Task: estimate the GGA-PBEsol result for the (101) surface of Nb4CoSi in P4/mcc (5.8 Å film).
Answer: work function 4.07 eV

Task: estimate the PBE+D3(BJ) result for a neutral Ga-site vacancy in GaInSSe in P-3m1 (32-atom simulation cell, with respect to the elemental phases).
Answer: formation energy 2.44 eV

Task: estimate the PBE+D3 result for GaIn₄P₂As₃ in R3m.
Answer: computed band gap 0.00 eV

Task: estimate the GGA-PBEsol result for a neutral Sn-on-Si antisite (site 6 of 6) in Sn2Si3 in Cm (30-atom cell).
Answer: mean outward shift of the defect site's first shell of neighbours 0.171 Å and largest shift of a host atom 0.175 Å

Task: estimate the GGA-PBEsol result for a (001)-oriented zirconium dodecaboride surface in Fm-3m (3.7 Å thin film).
Answer: mean distance to the nearest neighbour 1.747 Å, distance between the film's outermost nuclei 2.464 Å and shortest distance between two atoms 1.646 Å

Task: estimate the RPBE result for a neutral Ni-site vacancy in NiCoSi₄ in P4/mmm (24-site supercell).
Answer: density of states within about 0.4 eV of the Fermi level 0.240 states/eV per atom

In the lab, YNi2B2C (I4/mmm) shows a = 3.526 Å (diffraction).
Task: estimate the GGA-PBEsol result for yttrium nickel borocarbide in I4/mmm.
Answer: lattice constant a 3.502 Å, lattice constant c 10.32 Å, density 6.292 g/cm³, mean distance to the nearest neighbour 1.847 Å and shortest distance between two atoms 1.493 Å

Task: estimate the GGA-PBE result for AlCrMo in I4mm (remark: doubtful).
Answer: elastic Debye temperature 480.0 K

Task: estimate the PBE+D3(BJ) result for a two-dimensional structure of Ge₂P₂Te in P-3m1 (2-layer slab) (remark: doubtful).
Answer: cleavage energy 0.62 J/m²

When the (10-10) surface of GaN (P63mc) is measured, the electron affinity is 4.06 eV ((10-10) face, scanning tunnelling spectroscopy in vacuum).
Q: What does GGA-PBEsol give for a (10-10)-oriented alpha-gallium nitride surface (11.2 Å thin film)?
A: The electron affinity is 4.25 eV.

Q: What does GGA-PBEsol give for a neutral S-site vacancy in a sheet of tantalum disulfide (36-site supercell)?
A: The work function is 5.72 eV.

Q: What does GGA-PBEsol give for a neutral N-site vacancy (site 5 of 8) in ordered Ge₀.₅Si₂.₅N₄ in Pm (28-site supercell) (remark: doubtful)?
A: The net spin moment of the cell is 0.499 μB and the largest spin moment on one atom is 0.070 μB.